First-principles data

Ag2ZnSnS4 (I-42m) by DFT (PBEsol) -> volume 22 Å³/atom
Nb3TaN4 (Pmm2) by DFT (PBEsol) -> formation energy -1.3 eV/atom
NiPdRu6Si4 (Pm), -2.25% biaxial strain parallel to (001) by MACE-MPA-0 (machine-learned potential) -> volume 13 Å³/atom
SbSe2 (C2/c) by optB88-vdW -> volume 29 Å³/atom
NbTiCa2O6 (P4/mmm) by PW91 (remark: doubtful: the k-mesh, or the interpolation on it, may be too coarse) -> density of states within about 0.2 eV of the Fermi level 0.191 states/eV per atom
theta-Al2O3, +1% biaxial strain parallel to (001) by rigid-ion Morse (force field) -> volume 9 Å³/atom; vs observed: unstrained Al2O3 (C2/m): volume = 9.37 Å³/atom (diffraction)
YInGaN3 (C2/m) by MACE-MPA-0 (machine-learned potential) -> lowest optical phonon at the zone centre (negative if imaginary) -229.9 cm⁻¹
AlTi2C MAX phase, P = 12 GPa by DFT (PBE) -> density of states within about 0.2 eV of the Fermi level 0.345 states/eV per atom
Al3GaIn2P2N4 (P1), +3.6% biaxial strain parallel to (001) by DFT (PBE) -> longest distance from Ga to its first shell of neighbours 2.322 Å, strain normal to the (001) plane -2.232 %
MoCrC2 (R-3m), +1% biaxial strain parallel to (0001) by DFT (PBE) -> volume 10 Å³/atom
Ti2ZrPb3O9 (Pm), [100], [010] shear strain component = +4.5% by DFT (PBEsol) (remark: doubtful) -> hole mass (harmonic mean over directions) 0.521 m_e
Al2SeS (P-3m1) by CHGNet 0.3.0+D3(BJ) (machine-learned potential) -> volume 22 Å³/atom
ReMoS4 (P-3m1), P = 2 GPa by DFT (LDA) -> volume 16 Å³/atom
Sn2Ag3Ni2 (Pnma) by DFT (PBE) -> volume 17 Å³/atom
As2O3 (Pccn) by DFT (PBEsol) (remark: doubtful) -> lattice constant b 12.37 Å
Zn2SeTe (R3m), -3% biaxial strain parallel to (0001) by PET-MAD-S 1.6 (machine-learned potential) (remark: without LO-TO splitting) -> highest zone-center phonon frequency 217 cm-1
SnHf2SiO8 (I-4m2), +2% biaxial strain parallel to (001) by DFT (PBEsol) -> energy relative to the unstrained cell 9.770 meV/atom, mean in-plane stress, positive in tension 6.459 GPa
Ga3InAs2Sb2 (R3m) by DFT (LDA) (remark: doubtful) -> density of states within about 0.2 eV of the Fermi level 0.028 states/eV per atom
La4Sb3 (I-43d) by DFT (PBEsol) -> density of states within about 0.4 eV of the Fermi level 0.906 states/eV per atom
Ga8ScSr (C2/m) by PET-OMat-S (machine-learned potential) -> formation energy -0.3 eV/atom
WTeO6 (P4/mmm) by GW (G0W0 from PBE) -> calculated band gap 1.9 eV
CdHgS2 (R3m) by Stillinger-Weber (force field) (remark: without LO-TO splitting) -> highest zone-center phonon frequency 370 cm-1
Ga3AlO6 (R3), +3% biaxial strain parallel to (0001) by GFN1-xTB (tight binding) -> volume 11 Å³/atom
AlGe2TaO6 (Fm-3m) by DFT (PBE) -> mean electron effective mass 0.28 m_e
IrLi8O6 (R-3), P = 2.5 GPa by WC -> density of states within about 0.4 eV of the Fermi level 0.322 states/eV per atom, spin polarisation near the Fermi level -46.63 %, largest spin moment on one atom 0.455 μB
Zr2LaKO6 (I-42m), +2.4% biaxial strain parallel to (001) by DFT (r2SCAN) -> lattice constant a 5.884 Å, lattice constant c 8.296 Å, density 5.277 g/cm³, mean distance to the nearest neighbour 2.212 Å, shortest distance from Zr to its first shell of neighbours 2.074 Å, longest distance from Zr to its first shell of neighbours 2.141 Å
Al2Zr4CN (P-3m1), -1.2% biaxial strain parallel to (0001) by optB88-vdW -> calculated band gap 0.0 eV
CaFCl (P63/mmc), +1% biaxial strain in the (11-20) plane by PBE+D3(BJ) -> volume 18 Å³/atom; vs observed: unstrained CaFCl (P4/nmm): volume = 17.23 Å³/atom (diffraction)
Pb5Ge7 (P3) by DFT (LDA) (remark: doubtful: it includes the strain energy of another functional's geometry) -> formation energy 0.3 eV/atom
SnHfSr2O6 (Fm-3m) by r2SCAN+D3(BJ)-ATM -> lowest optical phonon at the zone centre (negative if imaginary) -161.8 cm⁻¹, mean electronic relative permittivity 3.886, long-wavelength refractive index (mean over directions) 1.971, birefringence (extraordinary less ordinary index) 0.000
MgZnO2 (P-1) by DFT (PBE) -> formation energy -2.0 eV/atom
CSiGe (Cm) by GFN1-xTB (tight binding) -> volume 15 Å³/atom